Computed values

monoclinic RuAs4 (space group #14) by DFT-r2SCAN -> volume per atom 18.9 Å³ per atom
tetragonal Ca2CoPd2Sb4 (space group #139) by DFT-PBE -> volume per atom 23.0 Å³ per atom
orthorhombic TiWSi4 (space group #22) by DFT (LDA) -> volume per atom 13.4 Å³ per atom
hexagonal H4PF (space group #186) by DFT-PBE -> volume per atom 16.3 Å³ per atom
trigonal TiTaNb2N4 (space group #156), +3% biaxial strain parallel to (0001) by DFT-r2SCAN -> volume per atom 10.8 Å³ per atom
trigonal Ga2AlAs2Sb (space group #156) by DFT-PBEsol -> volume per atom 24.8 Å³ per atom
orthorhombic HfTiGe2 (space group #38) by PET-OMAD-S (machine-learned potential) -> volume per atom 17.0 Å³ per atom
trigonal MgZn5O6 (space group #156), -2% biaxial strain parallel to (0001) by DFT-PBEsol -> volume per atom 11.6 Å³ per atom
trigonal ZrTiMo4N6 (space group #164), +0.75% biaxial strain parallel to (0001) by DFT-PBEsol -> volume per atom 10.2 Å³ per atom
tetragonal NbWCrSi6 (space group #107) by PET-OMat-S (machine-learned potential) -> volume per atom 13.5 Å³ per atom
SnBr4 (space group P-43m) by r²SCAN+rVV10 -> volume per atom 35.5 Å³ per atom [measured: SnBr4 (P21/c): volume = 38.96 Å³/atom (diffraction)]
orthorhombic AuCuSn2 (space group #51), +1.5% [010] uniaxial strain by DFT-PBE -> volume per atom 21.8 Å³ per atom
orthorhombic GeSi2O6 (space group #21), -0.75% [001] uniaxial strain by rigid-ion Morse (force field) -> volume per atom 14.9 Å³ per atom
marcasite-type CoAs2 by DFT-PBE -> volume per atom 15.7 Å³ per atom [measured: CoAs2 (P21/c): volume = 15.42 Å³/atom (diffraction)]
orthorhombic CuRhAl (space group #47) by SevenNet-0 (machine-learned potential) -> volume per atom 16.1 Å³ per atom
cubic Pb2CaMoO6 (space group #225) by SevenNet-0 (machine-learned potential) -> volume per atom 14.8 Å³ per atom
ReO3-type WO3, -3% [110] uniaxial strain by DFT-PBE -> volume per atom 13.7 Å³ per atom [measured: unstrained WO3 (P21/c): volume = 13.22 Å³/atom (diffraction)]
tetragonal LaTaO4 (space group #115), at 3 gigapascals by DFT-PBEsol -> volume per atom 12.1 Å³ per atom [measured: LaTaO4 (Cmc21) at ambient pressure: volume = 13.63 Å³/atom (diffraction)]
tetragonal TaP (space group #109) by rSCAN -> volume per atom 15.7 Å³ per atom
rhombohedral AlBAsSb (space group #160), -0.75% biaxial strain parallel to (0001) by DFT-PBE -> volume per atom 21.3 Å³ per atom
monoclinic SrRuO3 (space group #12), -1% biaxial strain parallel to (100) by DFT-PBE -> volume per atom 13.1 Å³ per atom [measured: unstrained SrRuO3 (Pnma): volume = 12.08 Å³/atom (diffraction)]
tetragonal PtNi3Si8 (space group #123) by DFT-PBE -> volume per atom 14.2 Å³ per atom
cubic Te (space group #221), -1.2% biaxial strain parallel to (001) by PET-OMAD-S (machine-learned potential) -> volume per atom 30.7 Å³ per atom [measured: unstrained Te (P3221): volume = 33.77 Å³/atom (diffraction)]
tetragonal Sr2ZrTiO6 (space group #87), at 8 gigapascals by PET-OMAD-S (machine-learned potential) -> volume per atom 12.1 Å³ per atom
HfZrSn2O8 (space group P422) by DFT-PBEsol -> volume per atom 11.1 Å³ per atom
cubic Ag (space group #225) by BLYP -> volume per atom 19.4 Å³ per atom [measured: volume = 17.05 Å³/atom (293 K, diffraction)]
trigonal CoPtNi4Cu2 (space group #156), at 5 gigapascals by EAM (force field) -> volume per atom 11.2 Å³ per atom
Cd3ZnSe4 (space group Pm) by DFT (LDA) -> volume per atom 26.1 Å³ per atom
cubic V6AlP (space group #200) by DFT-PBE -> volume per atom 13.2 Å³ per atom
HfZr (space group P-6m2), -4.5% biaxial strain in the (0001) plane by PET-OMAD-S (machine-learned potential) -> volume per atom 21.0 Å³ per atom
tetragonal Ag2PdH4 (space group #139) by DFT-PBE -> volume per atom 10.9 Å³ per atom
β-CuCl, -0.8% [1-100] uniaxial strain by DFT-PBE -> volume per atom 19.9 Å³ per atom [measured: unstrained CuCl (P63mc): volume = 21.25 Å³/atom (diffraction)]